the RPA on formation and cohesion (on PBEsol's orbitals) run on tetragonal BaTl (space group I4/mmm) finished: ΔEf^RPA = -0.45 eV per atom, cohesive energy in the random-phase approximation = 2.40 eV per atom
r2SCAN run on h-WO3 (space group P6/mmm) finished: mass density = 6.45 g/cm^3, energy above the convex hull of competing phases = 48 meV atom⁻¹, energy of cohesion = 6.39 eV per atom [experimental value: WO3 (P21/c): cohesive energy = 2439.8 kJ/mol, or 6.3217 eV per atom (standard enthalpy of atomisation at 298 K); WO3 (α): density = 7.29 g/cm³ (theoretical (X-ray) density)]
DD-r2SCANH with spin-orbit coupling run on rhombohedral ZnSeO3 (space group R-3) finished: excess of the smallest direct bandgap over the fundamental bandgap at the DD-r2SCANH level = 0.25 eV
r2SCAN+rVV10 run on Zr2AsTe2 (space group P-3m1) finished: atomic volume = 27 Å³ per atom
r2SCAN+rVV10 run on cubic RuTe2 (space group Pa-3) finished: atomic volume = 22 Å³ per atom [experimental value: volume = 21.75 Å³/atom (diffraction)]
PBE run on triclinic HfTa2VO6 (space group P1), no spin finished: mass density = 8.42 g/cm^3, energy of cohesion = 7.29 eV per atom
r2SCAN run on BaTlPb (space group P3m1) finished: total magnetic moment per atom = 0.0 Bohr magnetons per atom
r2SCAN run on monoclinic Na2LaAcO4 (space group P21/m) finished: formation enthalpy = -2.8 eV per atom
PBE run on Cs2CuVTe4 (space group Fddd) finished: calculated smallest direct band-gap energy Eg,dir = 0.68 eV
HSE06 run on α-ZrI2 finished: calculated energy band gap = 0.7 eV [experimental value: band gap = 0.1 eV (α (β-MoTe2 type), approximate, electrical)]
r2SCAN+U run on orthorhombic Li4FeAuCl8 (space group Cmmm) finished: mass density = 3.23 g/cm^3
r2SCAN+U run on monoclinic Li13Co6RuO20 (space group Cm) finished: atomic volume = 8 Å³ per atom
r2SCAN run on orthorhombic CsRuO4 (space group Pnma) finished: maximum on-site magnetic moment = 0.37 μ_B, μ0M = 0.00 T, energy change from FM to the most stable non-FM ordering = -2 meV per magnetic atom
r2SCAN run on double perovskite Sr2ZnWO6 (space group P21/c) finished: formation enthalpy = -2.7 eV per atom
PBE run on tetragonal Hf2Ni (space group I4/mcm) finished: total magnetic moment per atom = 0.0 Bohr magnetons per atom
r2SCAN run on trigonal URe2C2 (space group P-3m1) finished: calculated energy band gap = 0.0 eV
r2SCAN+rVV10 run on tetragonal La2MnO4 (space group I4/mmm) finished: mass density = 6.79 g/cm^3, energy above the convex hull of competing phases = 94 meV atom⁻¹, energy of cohesion = 6.48 eV per atom, total density of states (TDOS) at EF = 0.12 per eV per atom
r2SCAN+U run on orthorhombic CsCuCrF6 (space group Imma) finished: formation enthalpy = -2.7 eV per atom
r2SCAN run on cubic Cs2SF6 (space group Fm-3m) finished: formation enthalpy = -2.2 eV per atom
r2SCAN run on NaFeS2 (space group I-42d) finished: atomic volume = 23 Å³ per atom [experimental value: NaFeS2 (I222): volume = 22.84 Å³/atom (diffraction)]
r2SCAN run on KAuS2 (space group Pbam), no spin finished: mass density = 4.92 g/cm^3, energy of cohesion = 3.23 eV per atom
PBE run on Cs4Fe4O7F2 (space group P-3) finished: calculated energy band gap = 1.7 eV
r2SCAN run on hexagonal Na2LiSn (space group P63/mmc) finished: formation enthalpy = -0.2 eV per atom
r2SCAN run on tetragonal Ag2BaF4 (space group P4/mmm) finished: calculated smallest direct band-gap energy Eg,dir = 2.48 eV
HSE06 run on orthorhombic SrMgF4 (space group Cmc21) finished: calculated smallest direct band-gap energy Eg,dir = 9.15 eV
r2SCAN run on LiAlTiO4 (space group Imma) finished: calculated energy band gap = 3.1 eV
r2SCAN run on tetragonal Sc2FeCoC2 (space group P42/mcm) finished: spin polarisation of the current along its most favourable direction = 0.0 %, maximum altermagnetic spin splitting = 0.00 eV, average altermagnetic spin splitting = 0.000 eV, energy by which the lowest altermagnetic ordering is favored over its best non-AM competitor = -49.1 meV per magnetic atom
r2SCAN+rVV10 run on rhombohedral PbO2 (space group R-3m) finished: total magnetic moment per atom = 0.0 Bohr magnetons per atom
r2SCAN run on hexagonal Sc3Mg3NiSi2 (space group P-62m) finished: total magnetic moment per atom = 0.0 Bohr magnetons per atom
r2SCAN+rVV10 run on hexagonal SrZnSi (space group P63/mmc) finished: atomic volume = 24 Å³ per atom
an optimally tuned hybrid (PBE-based, with a spin-orbit correction) run on orthorhombic K5Th2F13 (space group Amm2) finished: calculated energy difference ΔEg between the smallest direct and fundamental band gaps using the optimally tuned (OT) hybrid = 0.00 eV
r2SCAN linear response, mean field run on KVF3 (space group P63/mmc), transition: Néel finished: T_N^MFA (linear response) = 544 K